DFT results

CoPtB in Ima2 / MACE-MPA-0 (machine-learned potential) / volume 10.6 Å³ per atom
CsF in P63/mmc / PET-OMat-S+D3(BJ) (machine-learned potential) / volume 33.1 Å³ per atom [experiment: CsF (Fm-3m): volume 27.11 Å³/atom (diffraction)]
NSr2 in R-3m / PET-MAD-S 1.6 (machine-learned potential) / volume 29.3 Å³ per atom
AlBIn2N4 in Cm / GGA-PBE / volume 11.8 Å³ per atom
Cd2Se2SnTe in P3m1, under 3 GPa pressure / SevenNet-0 (machine-learned potential) / volume 25.2 Å³ per atom
Mo2PS2 in R-3m / PBE+D3(BJ) / volume 15.7 Å³ per atom
InScAl2N4 in P3m1, -1% biaxial strain in the (10-10) plane / SevenNet-l3i5 (machine-learned potential) / volume 12.8 Å³ per atom
WMoSiN in Pmm2 / GGA-PBE / volume 13.0 Å³ per atom